First-principles data

AlB2-type yttrium diboride, (0001)-plane biaxial strain: -2.4%; DFT-PBEsol; mean atomic volume 11.4 A^3/atom; vs measured: unstrained YB2 (P6/mmm): volume = 11.98 Å³/atom (diffraction)
InAlP2 (space group P-4m2), +1.6% uniaxial strain along [110]; GFN1-xTB (tight binding); mean atomic volume 23.8 A^3/atom
germanium (Ge), at 4 gigapascals; GFN1-xTB (tight binding); mean atomic volume 23.2 A^3/atom; vs measured: Ge (Fd-3m) at ambient pressure: volume = 22.63 Å³/atom (diffraction)
orthorhombic RuC2 (space group Pmmn, #59); DFT-PBE (remark: doubtful: it relaxed to a cell whose proportions differ from the given one's by over 8%); mean atomic volume 9.8 A^3/atom